Calculated properties

Calculations on rutile-type ZrO2 (space group P42/mnm) with DFT (PBEsol) yield a calculated minimum direct band gap of 3.61 eV. Measurements on ZrO2 (monoclinic, P21/c) find a smallest direct gap of 5.3 eV (electron energy loss spectroscopy).

Calculations on tetragonal ordered Mg0.5Cd0.5Te (space group I-42d) with HSE06 hybrid DFT yield a calculated minimum direct band gap of 2.45 eV and a calculated energy gap including spin-orbit interaction of 2.16 eV.